Computed values

Task: estimate the HSEsol result for a two-dimensional crystal of scandium aluminate (ScAlO3) (remark: doubtful).
Answer: conduction band minimum below the vacuum level 5.4 eV

Task: estimate the HSE06 hybrid DFT result for a two-dimensional crystal of GaSbSe3 (remark: doubtful: the step to a band edge, which was taken from another method's bands, may not hold here).
Answer: calculated band gap Eg 0.9 eV

Task: estimate the HSE06 hybrid DFT result for WZrS2Te2 in P-6m2.
Answer: calculated band gap Eg 0.0 eV

Q: What does r2SCAN meta-GGA give for tetragonal ordered GaAs0.2Sb0.8 in I-4m2, No. 119 (remark: doubtful: so small a gap may close between the k-points)?
A: The calculated band gap Eg is 0.1 eV.
As measured, GaAs0.2Sb0.8 (alloy, F-43m) has a band gap of 0.68 eV (polycrystal, 300 K, optical).

Task: estimate the DFT (PBE) result for a two-dimensional crystal of SnSSe.
Answer: formation enthalpy -0.4 eV/atom

Q: What does vdW-DF-cx give for TiCo in Pm-3m (+1.5% biaxial strain in the (001) plane) (remark: doubtful)?
A: The volume per atom is 13 Å^3/atom.

Task: estimate the LAK result for BC2N in Pmm2.
Answer: calculated Eg (direct) 2.512 eV

Task: estimate the MACE-MPA-0 (machine-learned potential) result for gray tin (tin).
Answer: volume per atom 36 Å^3/atom
Experimentally, Sn (Fd-3m) has a volume of 34.19 Å³/atom (diffraction).

Q: What does DFT (PBEsol) give for Cs2PdBr4 in P4/mmm?
A: The ρ_calc is 4.021 g/cm^3, the average nearest-neighbour interatomic distance is 2.782 Å, the cell length a is 7.685 Å, the cell length c is 4.838 Å and the mean distance between the cesium site and the 8 closest atoms is 3.649 Å.

Task: estimate the GFN1-xTB (tight binding) result for orthorhombic ordered InP0.4As0.6 in Imm2, No. 44 (+2% biaxial strain in the (010) plane) (remark: without LO-TO splitting).
Answer: ω_max(Γ) 330 cm^-1

Task: estimate the SevenNet-0 (machine-learned potential) result for rhombohedral Mn3RuGe4 in R3, No. 146 (at 4 GPa).
Answer: volume per atom 13 Å^3/atom

Q: What does PBE+D4 give for w-boron nitride (-2.4% biaxial strain in the (0001) plane) (remark: without LO-TO splitting)?
A: The ω_max(Γ) is 1155 cm^-1.
As measured, unstrained BN (hexagonal, AA' stacking, P63/mmc) has a highest zone-centre phonon of 1367 cm⁻¹ (infrared spectroscopy).

Task: estimate the DFT (PBEsol) result for cubic Ba2ZrSnO6 in Fm-3m, No. 225.
Answer: formation enthalpy -2.8 eV/atom

Task: estimate the DFT (PBE) result for rhombohedral ordered LiTa0.5Nb0.5O3 in R3, No. 146 (R3 order with 25% unlike pairs).
Answer: cell length a 5.250 Å, cell length c 14.45 Å, ρ_calc 5.542 g/cm^3 and average nearest-neighbour interatomic distance 1.960 Å

Task: estimate the DFT-LDA result for monoclinic TaMo5N6 in C2/m, No. 12.
Answer: cell length a 14.70 Å, unit-cell parameter b 2.835 Å, cell length c 5.645 Å, ρ_calc 10.51 g/cm^3, average nearest-neighbour interatomic distance 2.150 Å and angle β between the conventional lattice vectors a and c 90.03 deg

Q: What does MACE-MPA-0 (machine-learned potential) give for orthorhombic SnSi2O6 in C222, No. 21?
A: The volume per atom is 16 Å^3/atom.